Computed values

Crystal, Space group, System, Method, Energy of formation [eV per atom], experimental value
GdRhPdSn, "F-43m, #216", -, DFT (PBE), -0.74, -
CoSb3, Im-3, -, DFT (PBE), -0.18, "formation enthalpy -16 kcal/mol (single crystal, 298 K)"
Ba2Lu2O5, Pmma, -, HSE06 hybrid DFT, -3.13, -
Sc2Fe3Co, "P63/mmc, #194", -, DFT (PBE), -0.29, -
vacancy-ordered double perovskite Rb2SnBr6, Fm-3m, -, rev-vdW-DF2, -1.24, -
HfFe4Si2, "P42/mnm, #136", non-spin-polarized, r2SCAN meta-GGA, -0.15, -
SnSe, "Pmmn, #59", -, r2SCAN meta-GGA, -0.41, SnSe (Pnma): formation enthalpy -0.46 eV/atom (298.15 K)
LaMnGe3, I4mm, -, r2SCAN meta-GGA, -0.44, -
ZrRhGa, "P-62m, #189", -, DFT (PBE), -0.83, -
V2O5, C2/m, -, r2SCAN+U, -2.29, "V2O5 (Pmmn): formation enthalpy -1550 kJ/mol (298 K, Kubaschewski thermochemical tables)"
Hf2O(PO4)2, "I4/m, #87", -, r2SCAN meta-GGA, -3.04, -
BaIr, "Pm-3m, #221", -, DFT (PBE), 0.43, -
FeThI5Br, "P1, #1", -, r2SCAN+U+rVV10, -1.07, -
CaPtAs, I41md, -, r2SCAN meta-GGA, -1.16, -
Ti3Ru4Sn4, "R-3m, #166", -, r2SCAN meta-GGA, -0.33, -
Mg5Rh3Sb, "Fmm2, #42", -, r2SCAN meta-GGA, -0.47, -